Simulation summary

According to LDA, bcc tungsten has a density of states N(E) averaged over approximately EF ± 0.4 eV of 0.504 states/eV per atom, a Drude plasma energy ħω_p averaged over directions of 7.662 eV and a direction-averaged ρλ of 8.029 10⁻¹⁶ Ω m². In the lab, it shows a plasma energy of 7 eV (infrared surface-wave interferometry). In the lab, W (Im-3m) shows a product of resistivity and mean free path of 10.1 10⁻¹⁶ Ω m² (film, by Fuchs' model, Fuchs-Sondheimer fit of resistivity against thickness).
At the SCC-DFTB (tight binding) level, the hcp silver (0001) surface [P6₃/mmc] (d_slab = 14.4 Å) shows an E_surf of 1.1 J m-2. In experiments on Ag (Fm-3m), the mean surface energy is 1.13 J/m² (solid-vapor interface).
According to HSE06@PBE, the Zn(Cd)× defect in Zn₂CdMgO₄ [P3m1] (periodic cell with 32 atoms) has a calculated largest eigenvalue gap in the neighborhood of the Fermi level of 2.304 eV and a calculated gap between the highest occupied and lowest unoccupied levels of 2.304 eV.
According to LDA, a 2D slab of Hf₃S₅Te [R3] (1-layer) (remark: doubtful: it includes the strain energy of another functional's geometry) has an E_form of -1.5 eV per atom.
According to HSE06@PBE, the Te(Se)× defect in Ga₂TeSe [P6₃mc] (periodic cell with 72 atoms) has a calculated largest eigenvalue gap in the neighborhood of the Fermi level of 1.075 eV and a calculated gap between the highest occupied and lowest unoccupied levels of 1.075 eV. When GaTe0.5Se0.5 (alloy, monoclinic, C2/m) is measured, the band gap is 1.8 eV (nanostructure, photoluminescence).
According to r2SCAN+rVV10, SnSiTe [P4/nmm] has a density of states N(E) averaged over approximately EF ± 0.2 eV of 0.423 states/eV per atom.
According to PW91, the (100) surface of Pb3Se2Te [Immm] (8.9 Å film) has a calculated band gap Eg of 0.9 eV.
According to MACE-MPA-0 (machine-learned potential), a neutral Ge-on-Si antisite (next to 4 Si) in GeSi2 [I-4m2] (30-atom cell, Si-rich) has an E_f of 0.0 eV.